First-principles data

Compound, Space group, Case, lab value, Functional, Remark, Net magnetic moment [μB/atom]
FeNiPt, P3m1, -0.5% (0001) biaxial strain, -, DFT-PBE, -, 1.24
Fe2Mn2Ni5Pt, P4mm, -, -, DFT-PBEsol, -, 1.60
HgCoAs2O7, C2/c, -, -, DFT-r2SCAN, -, 0.00
B2Fe5Si, I4/mcm, under uniaxial strain of +0.75% in the [001] direction, "unstrained B2Fe5Si (tetragonal Cr5B3 type, I4/mcm): saturation moment per atom 1.133 μB (ceramic, 5 K, SQUID magnetometry)", DFT-PBEsol, -, 1.09
HfO6RuSr2, P4/mmm, "-2.4% equibiaxial strain in (100), other strain components zero", -, DFT-PBE, doubtful, 0.08
CoFe2Pt, Amm2, under uniaxial strain of -1.5% in the [001] direction, -, DFT-r2SCAN, -, 2.03
BaO3V, P1, -, -, DFT-r2SCAN, -, 0.20
B4Fe11Gd3, P6/mmm, -, -, PBE+U, -, 0.17
Co3Ir4Ru, P2, shear strain of +6.75% between the [001] and [010] directions, -, LAK, -, 1.21
Cl4MnNi, Cmmm, shear strain of +0.75% between the [001] and [010] directions, -, PW91, -, 0.50
LiMnSnO4, Pmc21, spins alternating (001) planes, -, PW91, -, 0.00
Mn3NiV8O16, Cm, -, -, PBE+U, -, 0.11